[PBEsol] TaCd₃ (No. 221): electronic density of states near the Fermi level (within about 0.2 eV) = 0.350 states/eV per atom, mean Fermi speed = 5.529 10⁵ m/s, Hill-averaged shear modulus G_H = 56.34 GPa, VRH Young's modulus = 146.2 GPa, elastic modulus C11 = 172.0 GPa, elastic modulus C12 = 94.96 GPa
[PBEsol] TaMoRu₂Co₂ (No. 44): electronic density of states near the Fermi level (within about 0.2 eV) = 1.498 states/eV per atom, spin polarization ratio near the Fermi energy = -1.47 %
[PBE+D3] tetragonal bismuthyl iodide: volume per atom = 25.0 Å^3/atom [experiment: volume = 24.34 Å³/atom (295 K, diffraction)]
[PBE] Sn2Ge2SeTe3 (Cm): volume per atom = 29.6 Å^3/atom
[LDA] Sc₂Ge₂Te₅ (No. 156), P3m1 ordering, 36% unlike pairs (remark: doubtful: it includes the strain energy of another functional's geometry): E_rel (reference: P3̄m1 ordering, 29% unlike pairs) = 6.494 meV/atom
[SevenNet-0 (machine-learned potential)] Hf₃Mo₃C₂N₄ (No. 164), under 20 GPa pressure: volume per atom = 10.6 Å^3/atom
[PBE] Ni₃IrGe₂Si₂ (No. 107), under uniaxial strain of -2% in the [110] direction: electronic density of states near the Fermi level (within about 0.2 eV) = 0.226 states/eV per atom, elastic strain energy = 0.251 meV/atom, stress along the uniaxial loading direction (positive for tension) = -0.578 GPa
[PBEsol] hafnium zirconate (No. 59), under 3 GPa pressure: electron band mass = 0.87 m_e
[PBEsol] anatase (titanium(IV) oxide), under 6 GPa pressure: lowest Γ-point phonon frequency excluding acoustic modes (imaginary reported as negative) = 152.0 cm-1, mean high-frequency relative permittivity = 6.706, n_∞ (orientational average) = 2.590, double refraction (n_e − n_o) = -0.129 [experiment: TiO2 (anatase, I41/amd) at ambient pressure: electronic permittivity = 6.25 (at 600 nm), refractive index = 2.49, size of the birefringence = 0.073 (at 589 nm, uniaxial negative)]
[PBE+D3(BJ)] β-NaS (P63/mmc): hole effective mass (harmonic mean over directions) = 0.925 m_e
[PBEsol] Cs2CuF6 (Fm-3m), -4.5% biaxial strain in the (001) plane (remark: doubtful: the gap is so narrow that the bands may be crossed or inverted): calculated bandgap = 0.08 eV
[PBE] SrHfAs₆ (No. 8): electronic density of states near the Fermi level (within about 0.2 eV) = 0.393 states/eV per atom
[GLLB-SC] CdZn₂Te₃ (No. 20): hole effective mass (harmonic mean over directions) = 0.205 m_e
[LDA] ZrSiC₂ (No. 160): hole effective mass (harmonic mean over directions) = 0.763 m_e
[PW91] GeSSe, sheet, +3% biaxial strain in its plane (remark: doubtful): ionization potential = 6.46 eV
[PBE] BaSrHf₂O₆ (No. 123), -1% biaxial strain parallel to (001): mean in-plane stress σ_∥ (positive = tensile) = -3.926 GPa
[PBEsol] high-temperature clinoenstatite (magnesium metasilicate) (No. 15): hole effective mass (harmonic mean over directions) = 3.323 m_e
[HSE06] sodium bromide (No. 225), constrained to the AgBr lattice: calculated bandgap = 5.54 eV [experiment: unstrained NaBr (NaCl structure, Fm-3m): band gap = 7.5 eV (approximate value)]
[PBE] c-elemental silicon: cell parameter a = 5.469 Å, crystal density = 2.281 g/cm³, avg. NN distance r_NN = 2.368 Å [experiment: a = 5.43 Å (diamond, 300 K), density = 2.33 g/cm³ (bulk)]
[MACE-MPA-0 (machine-learned potential)] Ga₂BP₃ (No. 44), -3% biaxial strain parallel to (001): elastic strain energy = 11.99 meV/atom, mean in-plane stress σ_∥ (positive = tensile) = -3.673 GPa
[HSE06@PBE] Sn₃GeSe₄ (No. 6), +0.5% biaxial strain parallel to (001): calculated bandgap = 0.99 eV
[PBEsol] BaSrTiSnO6 (I-4): volume per atom = 12.9 Å^3/atom
[r²SCAN] TiSe2, sheet, -3% biaxial strain in its plane (remark: without LO-TO splitting): highest Γ-point phonon frequency = 332 cm-1
[WC] NbMo₃Se₈ (No. 187) (remark: doubtful: it includes the strain energy of another functional's geometry): formation energy from the elements = -0.74 eV/atom